Task: estimate the PBEsol result for In₂Ge₂O₇ (space group P4₃2₁2, No. 96).
Answer: static dielectric constant ε0 13.8

Task: estimate the PBEsol result for SnCaN₂ (space group P4/nmm, No. 129) (remark: doubtful).
Answer: static dielectric constant ε0 88.0

Q: What does PBEsol give for orthorhombic NaBF₄ ([001] axis strained uniaxially by +2.4%)?
A: The static dielectric constant ε0 is 4.5.

Task: estimate the PBEsol result for CaC2 (space group I4/mmm) (-3.6% biaxial strain in the (110) plane).
Answer: static dielectric constant ε0 10.7

Task: estimate the PBEsol result for CaAl2Te4 (space group P-42m).
Answer: static dielectric constant ε0 8.9

Q: What does PBEsol give for rutile GeO₂ ([100] axis strained uniaxially by -0.5%)?
A: The static dielectric constant ε0 is 13.9.
Experimentally, unstrained GeO2 (P42/mnm) has a static permittivity of 14.5 (single crystal, in the basal plane, infrared reflectance).

Q: What does PBEsol give for rhombohedral CaUO₄?
A: The static dielectric constant ε0 is 19.3.

Q: What does PBEsol give for AlH3 (space group R-3c) (at 5 GPa)?
A: The static dielectric constant ε0 is 13.0.

Q: What does PBEsol give for CdSiO3 (space group P21/c) (-1% uniaxial strain along [010])?
A: The static dielectric constant ε0 is 8.8.

Task: estimate the N12 result for Cu₂MgSiS₄ (space group I-42m, No. 121).
Answer: static dielectric constant ε0 8.2

Task: estimate the PBEsol result for SrCsH₃ (space group Pm-3m, No. 221).
Answer: static dielectric constant ε0 18.2

Task: estimate the PBEsol result for MoLiRbO₄ (space group P6₃, No. 173).
Answer: static dielectric constant ε0 7.5